DFT results

With PBE, we obtain for HfZrO4 [P-4m2, #115] (-1.2% biaxial strain in the (001) plane) a length of lattice vector a of 3.568 angstrom, a c of 5.290 angstrom, a theoretical density of 8.227 g/cm^3, a mean distance to the closest neighbouring atom of 2.064 angstrom, a minimum distance from Zr to its nearest neighbors of 2.067 angstrom and a d_max from Zr to its first coordination shell of 2.067 angstrom.
Calculations on Ge2InGa3S8 [C222, #21] with RPBE (remark: doubtful: it includes the strain energy of another functional's geometry) yield a heat of formation of -0.21 eV atom⁻¹.
With revPBE, we obtain for HfTi3Si4 [Pm, #6] (+3% uniaxial strain along [010]) a volume of 16.0 Å³ per atom.
Calculations on L21 NbRu2Al with PBEsol yield a Poisson's ratio νH in the Hill approximation of 0.284, a polycrystalline P-wave velocity of 6.702 km/s, a polycrystalline shear wave velocity of 3.678 km/s and a Debye temperature derived from elastic moduli of 502.4 K.
Calculations on SrCaNi5Zn5 [Cmm2, #35] (+1.5% uniaxial strain along [100]) with PBE yield a d_max from Zn to its first coordination shell of 2.700 angstrom and an average transverse strain of -0.381 %.
Calculations on HfTi3N4 [Cmmm] (+2% biaxial strain in the (100) plane) with r2SCAN yield a volume of 10.4 Å³ per atom.
Calculations on AuIn2Sb2 [P-3m1, #164] with PBEsol (remark: doubtful: it includes the strain energy of another functional's geometry) yield a heat of formation of 0.13 eV atom⁻¹.
With PBEsol+D3(BJ), we obtain for AuSn2Sb2 [C222, #21] (-0.75% uniaxial strain along [100]) a DOS near EF (about ±0.2 eV) of 0.470 states/eV per atom.
With GFN1-xTB (tight binding), we obtain for beta-Si3N4 [P63/m, #176] (at 15 GPa) a lowest zone-centre optic mode frequency (negative when imaginary) of 126.1 cm⁻¹.
Calculations on MgCu7O8 [Pm, #6] with MACE-MPA-0 (machine-learned potential) yield a lowest zone-centre optic mode frequency (negative when imaginary) of 41.05 cm⁻¹.
Calculations on RbN3 [P4/mmm, #123] with LDA (remark: without LO-TO splitting) yield a highest optical phonon frequency at Γ of 2175 cm⁻¹. In experiments on RbN3 (I4/mcm), the highest zone-centre phonon is 2008 cm⁻¹ (infrared).
Calculations on pseudobrookite MgTi2O5 with LDA+U yield an orientationally averaged effective hole mass (harmonic average) of 1.047 m0.
With PBEsol, we obtain for TiTaC2 [P4/mmm] a volume of 10.5 Å³ per atom.
Calculations on Ga3AsSb2 [I-4m2, #119] (-3% biaxial strain in the (001) plane) with PET-OMat-S+D3(BJ) (machine-learned potential) yield a volume of 25.9 Å³ per atom.
Calculations on antifluorite Na2O (+0.8% biaxial strain in the (110) plane) with PBEsol yield a theoretical electronic band gap of 1.89 eV.
Calculations on W2MoO9 [Cmmm] (+3% biaxial strain in the (001) plane) with PBEsol yield a length of lattice vector a of 7.629 angstrom, a b lattice parameter of 13.18 angstrom, a c of 3.790 angstrom, a theoretical density of 5.295 g/cm^3, a mean distance to the closest neighbouring atom of 1.921 angstrom and a minimum distance from O to its nearest neighbors of 1.895 angstrom.